First-principles data

At the DFT (LDA) level, TlRb2I3 (space group Immm) (biaxial ε_∥ = +0.75%, (001) plane) shows a calculated band gap of 3.1 eV.
At the HISS level, L12 PdNi3 shows a magnetic moment of 0.7 μ_B/atom. When Ni0.75Pd0.25 (alloy, Fm-3m) is measured, the saturation moment per atom is 0.59 μB.
At the r2SCAN+SOC level, InZr2N (space group R3m) shows an average DOS within approximately ±0.2 eV of the Fermi level of 0.424 states/eV per atom and a Fermi velocity averaged over the Fermi surface of 4.183 10⁵ m/s.
At the DFT-r2SCAN level, Cu2PtNiSr4P4 (space group Imm2) (biaxial ε_∥ = +1%, (001) plane) shows a lowest optical phonon frequency at Γ (imaginary shown as negative) of 74.95 cm^-1.
According to RPA@r2SCAN, NaCl-type WN (remark: doubtful: it includes the strain energy of another functional's geometry) has a ΔH_f of 0.3 eV/atom. As measured, WN (phase not stated) has a formation enthalpy of -24 kJ/mol.
At the AM05 level, Cu3NCl2I (space group Pm) shows a magnetic moment of 0.1 μ_B/atom.
At the DFT-PBEsol level, Pd9V2Ta (space group P-3m1) shows a compression modulus of 215 GPa.
At the SevenNet-l3i5 (machine-learned potential) level, Mn2SrNAs (space group Cmcm) (remark: without LO-TO splitting) shows a highest phonon wavenumber at q = 0 (without LO–TO splitting) of 685 cm^-1.
At the DFT-r2SCAN level, hexagonal La2O3 (space group P-3m1) (+3% [11-20] uniaxial strain) shows a lattice parameter a of 3.916 Å, a cell length c of 6.088 Å, a mass density of 6.544 g cm⁻³, a nearest-neighbor distance averaged over all atoms of 2.424 Å, a smallest first-neighbour distance of lanthanum of 2.376 Å and a longest center-to-vertex distance in the La coordination polyhedron of 2.794 Å. When unstrained La2O3 (P-3m1) is measured, a = 3.93, c = 6.139 Å (powder X-ray diffraction). When unstrained La2O3 (hexagonal, P-3m1) is measured, the density is 6.51 g/cm³ (X-ray).
At the SCAN+rVV10 level, SnAg2SrSi (space group I4mm) shows an average DOS within approximately ±0.2 eV of the Fermi level of 0.302 states/eV per atom.
At the DFT-PBEsol level, AlNaI4 (space group I-4) shows a ΔH_f of -1.1 eV/atom.
According to DFT-HSE06, Lu4S3O4 (space group Amm2) has a calculated band gap of 2.9 eV.
At the DFT-PBEsol level, Cu2AlGaCl8 (space group C2) shows an average high-frequency dielectric constant of 3.244 and a polarization-averaged long-wavelength refractive index of 1.801.
According to DFT-r2SCAN, Ga2O3 (space group Pnma) (remark: doubtful: the cells may differ in a second way, such as a distortion that only some of them made, so their differences needn't come from the stated change) has a static dielectric constant κ of 8. As measured, Ga2O3 (C2/m) has a static permittivity of 10 (approximate).
At the vdW-DF3-opt1 level, ordered CaS0.5Te0.5 (space group P4/mmm) shows a volume of 27 Å³/atom.
According to r2SCAN+rVV10, MnTiTe4 (space group P-3m1) (under 1.5 GPa) (remark: without LO-TO splitting) has a highest phonon wavenumber at q = 0 (without LO–TO splitting) of 281 cm^-1.